DFT results

1. Nb4MoN5 [Amm2]: WC density of states within about 0.2 eV of the Fermi energy 0.270 states/eV per atom
2. Cs2PdF6 [P-3m1], at 20 GPa: DFT (r2SCAN) volume change -26.55 %
3. AlBAsSb [Pmm2, no. 25]: PET-OMat-S (machine-learned potential) formation energy from the elements 0.16 eV/atom
4. V5Si [R-3m]: DFT (PBEsol) incompressibility 194 GPa
5. Hg2Zn3Se4Te [R3m]: DFT (PBEsol) (remark: without LO-TO splitting) highest optical phonon frequency at Γ 225 cm^-1
6. Rh2Cu3 [R-3m]: DFT (LDA) calculated band gap E_g 0.00 eV
7. ZrIr2Zn [P4/mmm, no. 123], -1.5% biaxial strain parallel to (110): DFT (PBEsol) calculated band gap E_g 0.00 eV
8. wurtzite-derived β-copper gallium oxide: B1WC calculated band gap E_g 1.24 eV [measured: band gap = 1.47 eV (powder, diffuse reflectance absorption edge)]
9. Sn3As2Se5S [P1, no. 1]: DFT (PBEsol) formation energy from the elements -0.23 eV/atom
10. In3Al3P2Sb4 [P3m1]: MACE-MPA-0 (machine-learned potential) elastic stiffness coefficient c44 21.21 GPa, polycrystalline Poisson's ratio ν (Hill average) 0.309, Vickers hardness (empirical model) 3.526 GPa, polycrystalline longitudinal sound velocity 4.311 km s⁻¹, transverse wave speed c_T in a polycrystalline solid 2.267 km s⁻¹, Debye temperature derived from elastic moduli 243.8 K
11. ScV2Al4 [I4/mmm, no. 139]: DFT (PBEsol) incompressibility 124 GPa
12. CaIn2SnO6 [R3], +0.75% biaxial strain in the (10-10) plane: DFT (LDA) mean atomic volume 12.9 Å³ per atom
13. La2TeSeS [P2/m, no. 10]: PET-OMat-S+D3(BJ) (machine-learned potential) formation energy from the elements -1.79 eV/atom
14. NaLiBe2Sb2 [P-3m1, no. 164], [11-20] axis strained uniaxially by +1.2%: DD-RSH-CAM calculated band gap E_g 1.32 eV
15. HgCd3Se2Te2 [Amm2, no. 38]: PET-MAD-S 1.6 (machine-learned potential) mean atomic volume 32.2 Å³ per atom
16. GaAl3Sb2As2 [Pmm2, no. 25]: hybrid DFT (HSE06) incompressibility 64 GPa
17. Rb3K3OTe2 [Fmm2, no. 42]: DFT (LDA) formation energy from the elements -1.14 eV/atom
18. Cd2Ge2As3P [C2]: DFT (r2SCAN) ρ 5.297 g cm⁻³, mean nearest-neighbor separation 2.438 Å, a-axis lattice constant 12.60 Å, cell length b 5.945 Å, lattice parameter c 5.905 Å, conventional unit cell angle β 117.5 °
19. LuScN2 [C2/m, no. 12]: SevenNet-0 (machine-learned potential) lowest optical-branch frequency at the BZ center (negative for an imaginary mode) 96.16 cm^-1
20. Sc2SiGeSe6 [R3, no. 146]: r2SCAN+D3(BJ) (remark: without LO-TO splitting) highest optical phonon frequency at Γ 465 cm^-1
21. InGa2BSb4 [R3m, no. 160]: DFT (r2SCAN) density of states within about 0.2 eV of the Fermi energy 0.058 states/eV per atom
22. CoNi3Fe2 [P2/m, no. 10]: DFT (r2SCAN) lowest optical-branch frequency at the BZ center (negative for an imaginary mode) 120.1 cm^-1
23. Cd2Hg5Te7 [R3m, no. 160]: HISS calculated band gap E_g 0.47 eV
24. KAlS2 [I-4m2, no. 119]: DFT (PBEsol) Debye temperature derived from elastic moduli 368.2 K